First-principles data

Within DFT (PBEsol), MgZrIrGa [F-43m] is found to have a bulk modulus B of 152 GPa. rhombohedral lanthanum indium telluride (LaInTe2) [R3m] was studied in PET-MAD-S 1.6 (machine-learned potential), where its heat of formation equals -1.23 eV per atom. trigonal NbMoSe3Te [P3m1] was studied in HSE06+D3(BJ), where its V/N equals 20.4 Å3/atom. NaLi3TiS4 [P-43m] was studied in LAK, where its heat of formation equals -1.54 eV per atom. Within LC-ωPBE, 1T-tin(IV) sulfide is found to have a calculated Eg of 7.06 eV. In the lab, it shows a band gap of 2.22 eV (single crystal, n-type, grown by chlorine vapor transport). Within HSE06 hybrid DFT, ilmenite-type sodium manganese trichloride ((11-20) biaxial strain, ε = -3%) is found to have a V/N of 23.0 Å3/atom. Experimentally, unstrained NaMnCl3 (R-3) has a volume of 23.36 Å³/atom (diffraction). hexagonal barium palladium gold phosphide (Ba2PdAuP2) [P-6m2] (at a pressure of 2 GPa) was studied in DFT-LDA, where its calculated Eg equals 0.00 eV. Within PBE0, trigonal RbFeO6Cl [P312] is found to have a V/N of 13.4 Å3/atom. Within r2SCAN meta-GGA, hexagonal Ta3C2P [P63/mmc] is found to have a DOS within ~0.4 eV of EF of 0.344 states/eV per atom. Within DFT (PBEsol), trigonal yttrium gallium nitride (YGaN2) [P3m1] is found to have an electron band mass of 0.14 m_e. Within TPSS, trigonal Ba-Rh compound Ba2Rh [P-3m1] is found to have a DOS within ~0.2 eV of EF of 0.692 states/eV per atom and a mean carrier speed at the Fermi energy of 4.310 10⁵ m/s. Within RPA@r2SCAN, hexagonal silver(I) cyanide [P6mm] is found to have a heat of formation of 0.49 eV per atom. Experimentally, AgCN (R3m) has a formation enthalpy of 146 kJ/mol, or 0.5044 eV/atom (298 K, tabulated standard enthalpy). monoclinic BAl3P2Sb2 [Cm] was studied in r2SCAN meta-GGA, where its DOS within ~0.2 eV of EF equals 0.050 states/eV per atom. Within DFT (PBEsol), tetragonal Sr-La-Ru-Sn compound SrLaRu2Sn2 [P4mm] is found to have a heat of formation of -0.43 eV per atom. tetragonal Ga5SbAs4 [I-4m2] was studied in r2SCAN meta-GGA, where its electron band mass equals 0.04 m_e. Within r2SCAN+SOC, trigonal Ca-Cu compound Ca3Cu2 [P-3m1] is found to have a heat of formation of 0.03 eV per atom. tetragonal TiIrGeSi [P4mm] was studied in DFT (PBEsol), where its DOS within ~0.2 eV of EF equals 0.573 states/eV per atom, its mean carrier speed at the Fermi energy equals 3.645 10⁵ m/s, its C11 equals 290.0 GPa, its C12 equals 118.7 GPa, its C13 equals 128.8 GPa and its C33 equals 256.1 GPa. tetragonal iron platinum [P4/nmm] was studied in PET-OMat-S (machine-learned potential), where its V/N equals 14.0 Å3/atom. Measurements on FePt (P4/mmm) find a volume of 13.80 Å³/atom (diffraction). Within rSCAN, trigonal Ba3O2S [P-3m1] (remark: doubtful: it includes the strain energy of another functional's geometry) is found to have a heat of formation of -2.52 eV per atom. monoclinic SnPtS2TeSe [C2/m] (uniaxial [010] strain of +2.4%, laterally clamped) was studied in rVV10, where its frequency of the lowest Γ-point optical mode (negative values denote imaginary frequencies) equals 60.47 cm⁻¹. Within PET-OMAD-S (machine-learned potential), trigonal Zn8SeTe7 [P3m1] is found to have a Hill-averaged shear modulus GH of 23.04 GPa, a VRH Young's modulus of 59.86 GPa, a C11 of 81.97 GPa, a C12 of 37.02 GPa, a C13 of 28.35 GPa and a C33 of 95.00 GPa. Within DFT-LDA, tetragonal yttrium zinc copper silicide (YZnCuSi2) [I-4m2] is found to have a DOS within ~0.2 eV of EF of 0.298 states/eV per atom. Within PET-OMAD-S (machine-learned potential), TiPdAu [I4mm] (-1.5% biaxial strain in the (110) plane) is found to have an energy relative to the unstrained structure of 8.425 meV atom⁻¹ and a mean in-plane stress σ∥ (positive = tensile) of -6.000 GPa. Lu2S2Te [P-3m1] (on the lattice of La2S2Te) was studied in DFT (PBEsol), where its calculated smallest valence-to-conduction band gap at the same k-point equals 2.129 eV. Within HSE06 hybrid DFT, monoclinic Zr-Mo compound Zr2Mo [C2/m] is found to have a DOS within ~0.2 eV of EF of 1.126 states/eV per atom and a mean carrier speed at the Fermi energy of 3.628 10⁵ m/s. Within HSE06 hybrid DFT, YIr2B2 [Fddd] is found to have a V/N of 14.4 Å3/atom. In experiments on it, the volume is 14.40 Å³/atom (diffraction). Within DFT-LDA, TaFe2In [Fm-3m] is found to have a V/N of 13.5 Å3/atom. Within EAM (force field), orthorhombic Ta-Ag compound TaAg2 [Cmcm] is found to have a Γ-point frequency of the computational cell's topmost phonon branch of 175.4 cm⁻¹. rhombohedral zinc hafnium tin oxide (Zn2HfSnO6) [R3] was studied in r2SCAN meta-GGA, where its crystal density equals 7.584 g cm⁻³, its mean nearest-neighbour (NN) spacing equals 2.034 angstrom, its unit cell dimension a equals 5.312 angstrom, its lattice parameter c equals 14.08 angstrom, its average distance d_avg from Sn to the 6 nearest atoms equals 2.081 angstrom and its average distance d_avg from Hf to the 6 nearest atoms equals 2.098 angstrom. triclinic In2GaAlSb2P2 [P1] was studied in PBEsol+D3(BJ) (remark: doubtful: it includes the strain energy of another functional's geometry), where its mixing enthalpy with respect to I-4 In2GaAlP4 and I-4 In2GaAlSb4 equals 21.62 meV atom⁻¹. tetragonal Mn-Co-Zn compound Mn2CoZn [P4mm] was studied in HSE12s, where its DOS within ~0.2 eV of EF equals 0.263 states/eV per atom, its spin polarisation of the electronic states near the Fermi level equals -13.94 % and its largest atomic spin magnetic moment equals 4.629 Bohr magnetons. Within AM05, trigonal lithium thallium zirconium fluoride (LiTlZrF6) [P312] ((0001) biaxial strain, ε = +3%) is found to have an energy relative to the unstrained structure of 4.857 meV atom⁻¹ and a mean in-plane stress σ∥ (positive = tensile) of 1.363 GPa.